First-principles data

We ran DFT (r2SCAN) on MnP-type WP and found that its formation energy is -0.39 eV per atom. We ran DFT (r2SCAN) on RaPd3Ga2 (P6/mmm) and found that its formation energy is -0.70 eV per atom. When Na2NiIrH6 (Fm-3m) is calculated with DFT (r2SCAN), the formation energy is -0.27 eV per atom. When ZrNbSb (I4/mmm) is calculated with DFT (r2SCAN), the formation energy is -0.63 eV per atom. We ran DFT (r2SCAN) on HoAg2BiTe4 (Pm) and found that its formation energy is -0.63 eV per atom. Experiment gives BeS (F-43m) a formation enthalpy of -233 kJ/mol, or -1.21 eV/atom (298 K, thermochemical tables). We ran rev-vdW-DF2 on BeS (P63mc) and found that its formation energy is -1.17 eV per atom. We ran DFT (r2SCAN) on HfAu4 (I4/m) and found that its formation energy is -0.42 eV per atom. We ran hybrid DFT (HSE06) on Rb4CdSbCl3 (Pmn21) and found that its formation energy is -1.51 eV per atom. In experiments on BaSiO3 (P212121), the formation enthalpy is -3.3655 eV/atom (298 K). When cubic perovskite BaSiO3 (Pm-3m) is calculated with hybrid DFT (HSE06), the formation energy is -2.56 eV per atom. When Ca2H2Br (P-3m1) is calculated with r2SCAN+rVV10, the formation energy is -1.14 eV per atom. When LuCuSeS (P3m1) is calculated with DFT (r2SCAN), the formation energy is -1.44 eV per atom. We ran DFT (r2SCAN) on SrBC3N3 (R-3c) and found that its formation energy is -0.29 eV per atom. We ran hybrid DFT (HSE06) on inverse perovskite Rb3AuO and found that its formation energy is -0.62 eV per atom. When KAcO2 (P63/mmc) is calculated with DFT-PBEsol, the formation energy is -2.58 eV per atom. We ran DFT (r2SCAN) on VTcO6 (P1) and found that its formation energy is -1.79 eV per atom. We ran DFT (r2SCAN) on Na5Zr2F13 (C2/m) and found that its formation energy is -3.59 eV per atom. When BaZnSbH (P3m1) is calculated with DFT (r2SCAN), the formation energy is -0.82 eV per atom. When NaLaCdAs2 (Cmc21) is calculated with r2SCAN+rVV10, the formation energy is -0.99 eV per atom. We ran r2SCAN+rVV10 on Sn2AsBr (R-3m) and found that its formation energy is -0.27 eV per atom. When YZnAlSi (Pmm2) is calculated with DFT (r2SCAN), the formation energy is -0.36 eV per atom. When RbTlSe (P21/m) is calculated with r2SCAN+rVV10, the formation energy is -0.87 eV per atom. We ran DFT (r2SCAN) on LiMg2Ga3 (P-3m1) and found that its formation energy is -0.10 eV per atom. We ran DFT (r2SCAN) on K2MoO4(CO2) (C2) and found that its formation energy is -1.97 eV per atom. We ran DFT (r2SCAN) on YPaAl2C3 (Cm) and found that its formation energy is -0.48 eV per atom.